Computed values

crystal; symmetry; case; method; remark; result; observed
AlB2-type LuB₂; P6/mmm, hexagonal; -; GGA-PBEsol; -; average volume per atom 10.9 Å³/atom; volume 11.26 Å³/atom (diffraction)
TaWSSe₃; P3m1, trigonal; neutral O interstitial, 24-atom cell; rVV10; -; largest atomic shift in the host crystal 0.503 Å; -
InGaSeTe; R3m; under +1% of biaxial strain in the (0001) plane (on the ordered crystal's own axes); r2SCAN+D3(BJ); -; "calculated max. energy gap near E_F 0.232 eV; calculated HOMO-LUMO energy gap ΔE_HL 0.232 eV"; -
HgSe; R3m, rhombohedral; under -1.2% of biaxial strain in the (111) plane; GGA-PBEsol; -; calculated HOMO-LUMO energy gap ΔE_HL 0.000 eV; -
rhombohedral BaTiO₃; -; N at the O position, 8.33% N; GGA-PBE; -; "net spin magnetisation per cell 1 μ_B; largest on-site spin moment 0.470 μ_B"; -
BiSbS₂I₂; Pmc2₁, orthorhombic; 2D slab, 1 layer; PBE+D3(BJ); -; energy of cleavage 0.55 J/m²; -
orthorhombic SrCuO₂; -; (0 0 1) surface, 3.9 Å film; GGA-PBEsol; -; "mean NN distance 1.976 Å; vertical distance between the film's topmost and bottommost nuclei 2.344 Å; shortest interatomic distance d_min 1.816 Å"; -
CdI2-type HfS₂; -; 2D slab, 3 layers; HSE06@PBE; -; electron affinity χ 4.84 eV; -
Si5C4Ge; Cm; N substituting for C (site 4 of 4), 25% N; r²SCAN; -; "cell length a 10.65 Å; b 3.221 Å; unit-cell parameter c 7.908 Å; mean distance between the dopant and its 4 nearest neighbours 1.922 Å; lattice volume change on a per-atom basis -1.172 %"; -
ScAlN₂; P4/mmm, tetragonal; (1 1 0) surface, 4.3 Å film; GGA-PBE; -; "mean NN distance 2.055 Å; vertical distance between the film's topmost and bottommost nuclei 2.272 Å; shortest interatomic distance d_min 1.946 Å"; -
LiMoC2; R-3m; (11-20) surface, 4.6 Å film; r²SCAN; -; density of states N(E) averaged over approximately E_F ± 0.2 eV 0.480 states/eV per atom; -
SiSn; Imm2; neutral Sn vacancy (site 1 of 3), 30-atom cell, Si-rich; r2SCAN+rVV10; doubtful: it includes the strain energy of another functional's geometry; ΔE_f 1.50 eV; -